In experiments on ZnTe (P63mc), the band gap is 2.3 eV (nanostructure, micro-photoluminescence of single nanowires at room temperature). Within HSE06@PBE, the (10-10) surface of wurtzite zinc telluride (film 11.1 angstroms in thickness) is found to have a computed band gap of 2.56 eV.